Computed values

Task: estimate the HSE06 result for CaSc$_2$Cu$_3$ [P4/mmm, tetragonal].
Answer: calculated band gap 0.00 eV

Q: What does HSEsol give for Hf2S [P63/mmc]?
A: The calculated band gap is 0.00 eV.

Task: estimate the optB88-vdW result for Sn$_7$Si [R3m, rhombohedral] (+1.5% biaxial strain in the (11-20) plane, other dimensions held).
Answer: calculated band gap 0.00 eV

Q: What does HSE06 give for scheelite-type BaMoO4 [I41/a] (+1.5% biaxial strain in the (001) plane, other dimensions held)?
A: The calculated band gap is 5.56 eV.
In the lab, unstrained BaMoO4 (scheelite, I41/a) shows an optical gap of 4.47 eV (powder, ball-milled 30 min at 850 rpm, crystallite size 27 nm, UV-Vis absorption).

Q: What does HSE06+D3(BJ) give for antimony trisulfide [P2$_1$/c, monoclinic] (+1.6% biaxial strain in the (010) plane)?
A: The calculated band gap is 2.38 eV.
When unstrained Sb2S3 (orthorhombic, Pnma) is measured, the band gap is 1.7 eV (300 K).

Q: What does HSE06 give for BN [P-6m2] (-1.5% uniaxial strain along [1-100])?
A: The calculated band gap is 5.68 eV.
Measurements on unstrained BN (P-6m2) find an optical gap of 6.04 eV (deep-UV cryogenic micro-photoluminescence of the exciton).

Q: What does LMBJ give for beta-tungsten disilicide (remark: doubtful: the gap is so narrow that the bands may be crossed or inverted)?
A: The calculated band gap is 0.03 eV.
In experiments on WSi2 (hexagonal, P6222), the band gap is 0.4 eV (film, from temperature dependence of resistivity, resistivity versus temperature).

Q: What does CAM-B3LYP+SOC give for lanthanum bismuth scandium oxide (LaBiSc2O6) [R3] (lattice fixed to that of LaBiAl2O6)?
A: The calculated band gap is 6.18 eV.

Q: What does PBEsol give for Ga$_4$P$_3$Sb [I-42m, tetragonal] (on the lattice of In4P3Sb)?
A: The calculated band gap is 0.00 eV.

Task: estimate the HSE12s+SOC result for Ti$_2$NbSi$_2$ [P4/mbm, tetragonal] (+1.5% uniaxial strain along [110]).
Answer: calculated band gap 0.00 eV

Task: estimate the HSE06 result for PdCu$_4$Sb [F-43m, cubic] (+1.12% shear strain between [001] and [110]).
Answer: calculated band gap 0.00 eV

Q: What does HSE06 give for Ga$_2$Al$_2$PSbAs$_2$ [Fmm2, orthorhombic]?
A: The calculated band gap is 1.52 eV.